Simulation summary

hcp magnesium [P6_3/mmc] by LDA → volume 21.6 Å³/atom; vs experiment: volume = 23.24 Å³/atom (diffraction)
cubic WSi [Pm-3m] by GGA-PBEsol → density of states within about 0.2 eV of the Fermi level 1.089 states/eV per atom, mean Fermi velocity 4.648 10⁵ m/s, shear modulus (Hill average) 64.77 GPa, Young's modulus (Hill average) 178.8 GPa, elastic constant C11 294.0 GPa, elastic constant C12 225.0 GPa
rock-salt InN [Fm-3m] by GGA-PBEsol → bulk modulus 179 GPa; vs experiment: bulk modulus = 170 GPa
zincblende cadmium sulfide by Stillinger-Weber (force field) → volume 24.8 Å³/atom; vs experiment: volume = 24.81 Å³/atom (diffraction)
trigonal SrAlSiH [P3m1], -2.25% isotropic strain within the (0001) plane by r²SCAN → volume 18.5 Å³/atom
body-centered tetragonal indium, ε_biax = +1.5% in the (001) plane, all other strains zero by GGA-PBEsol → phonon-limited resistivity at 300 K 9.5 μΩ cm; vs experiment: unstrained In (body-centred tetragonal, I4/mmm): resistivity = 8.37 μΩ cm (293 K)
orthorhombic indium(I) iodide [Cmcm] by r²SCAN → lattice constant a 4.878 Å, lattice constant b 12.88 Å, lattice constant c 4.815 Å, density 5.308 g/cm³, mean distance to the nearest neighbour 3.223 Å; vs experiment: a = 4.75, b = 12.76, c = 4.91 Å (diffraction, on the paper's own axes), density = 5.31 g/cm³ (orthorhombic, 298 K)
trigonal Hf2TiN3 [P-3m1] by PET-MAD-S 1.6 (machine-learned potential) → volume 11.0 Å³/atom
A15 Nb3Ga [Pm-3n] by SevenNet-l3i5 (machine-learned potential) → volume 17.6 Å³/atom; vs experiment: volume = 17.21 Å³/atom (diffraction)
trigonal GeSSe [P3m1] by PBEsol+D3 → formation energy -0.26 eV/atom
ScGaAlN3 [I4mm] by GGA-PBEsol → lowest optical phonon at the zone centre (negative if imaginary) 136.7 cm⁻¹
γ-titanium aluminide, external pressure of 15 GPa by GGA-PBEsol → change in volume -9.709 %